Simulation summary

WC run on hcp Gd (P63/mmc), (0001) surface, 5.8 Å film finished: highest spin magnetic moment among all atomic sites = 7.175 Bohr magnetons
LDA+U run on CuV2O6 (P-1), (100) surface, 13.8 Å film finished: highest spin magnetic moment among all atomic sites = 0.631 Bohr magnetons
DFT-PBEsol run on BaFe₂OS₂(100) (Pmmn, no. 59), thickness t = 5.8 Å finished: highest spin magnetic moment among all atomic sites = 2.520 Bohr magnetons
WC run on GaTe, neutral Ga_Te in a sheet, calculated in a cell of 36 atoms finished: highest spin magnetic moment among all atomic sites = 0.223 Bohr magnetons
RPBE run on La3FeO6 (R3) finished: highest spin magnetic moment among all atomic sites = 4.053 Bohr magnetons
DFT-PBEsol run on Fe₅Co₂(110) (C2/m, no. 12), thickness t = 7.7 Å finished: highest spin magnetic moment among all atomic sites = 2.741 Bohr magnetons
DFT-PBE run on KGdOSe (R3m), (11-20) surface, 3.8 Å film finished: highest spin magnetic moment among all atomic sites = 6.776 Bohr magnetons
rev-vdW-DF2 run on CrSBr (Pmmn, no. 59), isolated sheet, 2 layers thick finished: highest spin magnetic moment among all atomic sites = 2.886 Bohr magnetons
PBEsol+U run on Pb₅HfTi₄O₁₅ (Cm, no. 8), neutral V_Pb (site 4 of 5), calculated in a cell of 25 atoms finished: highest spin magnetic moment among all atomic sites = 0.001 Bohr magnetons
PBE0 run on FeTeO₄F (C2/c, no. 15) (remark: not the ground state) finished: highest spin magnetic moment among all atomic sites = 4.101 Bohr magnetons
DFT-PBE run on tetragonal MoO₂ finished: highest spin magnetic moment among all atomic sites = 1.146 Bohr magnetons
DFT (r2SCAN) run on Li₂NbBiO₆ (R3, no. 146), Sn_Bi, substituted fraction x = 1/4 finished: highest spin magnetic moment among all atomic sites = 0.098 Bohr magnetons
DFT (LDA) run on FeCo3Si4 (R3) finished: highest spin magnetic moment among all atomic sites = 0.278 Bohr magnetons
DFT (LDA) run on Li₂CrO₃(010) (Cc, no. 9), thickness t = 8.4 Å finished: highest spin magnetic moment among all atomic sites = 2.631 Bohr magnetons
DFT-PBE run on HfTiO4 (C2/m), neutral Hf vacancy, 36-atom cell finished: highest spin magnetic moment among all atomic sites = 0.366 Bohr magnetons
DFT-PBEsol run on CuCrS₂(112̄0) (R3m, no. 160), thickness t = 3.5 Å (remark: doubtful: differences from other cells or methods may come from unequal k-meshes, smearings or other settings) finished: highest spin magnetic moment among all atomic sites = 2.537 Bohr magnetons
r²SCAN+D3(BJ)-ATM run on Mo3VS8 (Imm2), Nb substituting for Mo (site 2 of 2), 1 in 6 finished: highest spin magnetic moment among all atomic sites = 0.801 Bohr magnetons
vdW-DF-C09 run on Cs₃P₂Cl₉ (P3̄m1, no. 164), neutral V_P, calculated in a cell of 28 atoms finished: highest spin magnetic moment among all atomic sites = 0.306 Bohr magnetons
vdW-DF-cx run on MnBi₂Te₄ (R3̄m, no. 166) finished: highest spin magnetic moment among all atomic sites = 4.337 Bohr magnetons; vs experimental value: ordered moment 4.04 μB (for Mn, 10 K, neutron powder diffraction)
DFT (LDA) run on Li₆VBr₄Cl₄ (I4/mmm, no. 139) finished: highest spin magnetic moment among all atomic sites = 2.544 Bohr magnetons
DFT (r2SCAN) run on A-type Gd₂O₃ finished: highest spin magnetic moment among all atomic sites = 6.829 Bohr magnetons
optB88-vdW run on Na2NiGaF7 (Imma) (remark: not the ground state) finished: highest spin magnetic moment among all atomic sites = 1.687 Bohr magnetons
PBE+U run on orthorhombic CrI₂ finished: highest spin magnetic moment among all atomic sites = 3.808 Bohr magnetons; vs experimental value: ordered moment 2.95 μB (for Cr, 8 K, time-of-flight neutron powder diffraction)
SCAN run on tetragonal PbTiO3 (P4mm), N substituting for O (1-fold site), 16.7% N finished: highest spin magnetic moment among all atomic sites = 0.513 Bohr magnetons
WC run on LiCoPO₄ (I4̄, no. 82) finished: highest spin magnetic moment among all atomic sites = 2.595 Bohr magnetons; vs experimental value: LiCoPO4 (olivine, Pnma): ordered moment 3.35 μB (for Co)
DFT (LDA) run on CoMg2Zn2O5 (Imm2) finished: highest spin magnetic moment among all atomic sites = 2.483 Bohr magnetons
DFT-PBE run on TiVO4 (Cmcm) (remark: doubtful) finished: highest spin magnetic moment among all atomic sites = 0.385 Bohr magnetons
DFT (r2SCAN) run on ilmenite-type NiTiO₃ finished: highest spin magnetic moment among all atomic sites = 1.627 Bohr magnetons; vs experimental value: ordered moment 2.2 μB (trigonal, for Ni, 4.2 K)
DFT (r2SCAN) run on KRbMn₂F₆ (Fm3̄m, no. 225) (remark: not the ground state) finished: highest spin magnetic moment among all atomic sites = 4.631 Bohr magnetons
DFT-PBE run on K₂MnS₂ (Ibam, no. 72) finished: highest spin magnetic moment among all atomic sites = 4.159 Bohr magnetons; vs experimental value: ordered moment 2.279 μB (orthorhombic K2MnS2 type, single crystal, for Mn, 4 K, single-crystal neutron diffraction)
PBE+U run on MnS (R3̄m, no. 166) finished: highest spin magnetic moment among all atomic sites = 4.408 Bohr magnetons; vs experimental value: MnS (α, Fm-3m): ordered moment 5 μB (for Mn, low temperature, neutron diffraction)
PBE+U run on HfVO₄ (P2₁, no. 4) finished: highest spin magnetic moment among all atomic sites = 1.060 Bohr magnetons